Computed values

Crystal & Symmetry & System & Method & Result & experimental value \\
\hline
W2Ni2Pd3 & Immm, #71 & - & r2SCAN & volume per atom 13.8 A^3/atom & - \\
LiSr4B3N6 & Im-3m & - & r²SCAN+U ΔSCF, scaled to measurement & estimated lowest 4f→5d absorption energy of Ce³⁺ 2.66 eV & - \\
Ga32As8P23N & I222 & (121) surface & r2SCAN & γ_surf 1.00 J/m^2 & - \\
VMo2Si6 & C222, #21 & - & OFR2 & net magnetic moment μ 0.00 μB per atom & - \\
RbGd2H2S2 & P6_3/mmc, #194 & (0001) face & r2SCAN & γ_surf 0.50 J/m^2 & - \\
ordered CuIn0.5Ga2.5As2S2 & P-4m2, #115 & - & r2SCAN & E_form -0.55 eV/atom & - \\
BaSnAs2 & I-42d, #122 & (110) face & r²SCAN+rVV10 & γ_surf 0.61 J/m^2 & - \\
LuZrN2 & Pmma, #51 & - & PBEsol & theoretical energy band gap 0.00 eV & - \\
LiMg4Be6AlH24 & Cm & - & HSE06 & theoretical energy band gap 5.57 eV & - \\
ZrZnAlGe & Pmmm, #47 & - & r2SCAN & E_form -0.39 eV/atom & - \\
Cs4Co2W2N7 & P-1 & - & HSE06 & theoretical energy band gap 1.43 eV & - \\
TiO2 & P2_1/c, #14 & - & r2SCAN & E_form -3.31 eV/atom & TiO2 (TiO2 type): formation enthalpy = -945 kJ/mol, or -3.26 eV/atom \\
YMnFeO4 & P4_122, #91 & - & r2SCAN & maximum local magnetic moment 3.95 μB; saturation magnetization 0.00 T; min(E_non-FM) − E_FM -297 meV per magnetic atom & - \\
Ir2VAl & Fm-3m & - & r2SCAN & theoretical energy band gap 0.00 eV & - \\
Zr2SnO5 & P2_1/c, #14 & - & r²SCANh & net magnetic moment μ 0.00 μB per atom & - \\
BiAl2S4 & P4/nnc & - & HSE06 & theoretical energy band gap 3.38 eV & - \\
Na3BO3 & P21/c & (001) surface & r2SCAN & γ_surf 0.65 J/m^2 & - \\
Rh6InAl4Sn & Immm, #71 & - & r2SCAN & net magnetic moment μ 0.00 μB per atom & - \\
Bi2(CN2)3 & R-3c, #167 & (01-12) face & r2SCAN & IP 5.87 eV & - \\
Cs2Mg2PtTiSb2O12 & P-1, #2 & - & r2SCAN & mean specific surface energy of the Wulff polyhedron 0.68 J/m^2; surface area fraction of the dominant form on the equilibrium crystal shape 27 %; equilibrium crystal shape (ECS) flatness 1.04; elongation of the Wulff polyhedron 2.27; formation energy of a 5-nanometer particle -1.953 eV/atom & - \\
Na2Co5O10 & C2/m, #12 & (201) face & r²SCAN+U+rVV10 & γ_surf 1.15 J/m^2 & - \\
HgBe7Te8 & C2, #5 & - & r2SCAN & G-modulus 37 GPa; tensile modulus 90 GPa & - \\
Zn6Al10B & R-3m & (0001) surface & r2SCAN & ΔE_H* (r2SCAN) 0.25 eV; ΔE_N* (r2SCAN) 0.05 eV; E_ads(H) − E_ads(N) (r2SCAN) 0.20 eV & - \\
Ca3Cu4MgN4 & P-4m2, #115 & - & r2SCAN & bulk modulus B_0 107 GPa & - \\
Cs2TeBrClF4 & C2/c, #15 & - & r2SCAN & ε_STH − ε_VBM 3.26 eV; E_ST (hole) 1.37 eV & - \\
PbBi6O4(PO4)4 & P-1, #2 & - & r2SCAN & volume per atom 13.8 A^3/atom & volume = 13.91 Å³/atom (293 K, diffraction) \\
Bi2S & P-3m1 & (0001) surface, another cut & r²SCAN+rVV10 & γ_surf 0.25 J/m^2 & - \\
VAs2 & I4/mcm, #140 & (211) face & r2SCAN & work function Φ 4.58 eV & - \\
Sr2Cu2Ga & Immm, #71 & (121) face & r2SCAN & γ_surf 0.71 J/m^2 & - \\
Nb2Mo2MnBeAlSi & Fmmm, #69 & - & r2SCAN & E_form -0.32 eV/atom & - \\
Ni5Ir2Zn & P4/mmm, #123 & - & r2SCAN & G-modulus 94 GPa; tensile modulus 248 GPa & - \\
Ti4Nb4Re4Hg3 & I4/mmm, #139 & - & r2SCAN & bulk modulus B_0 171 GPa & - \\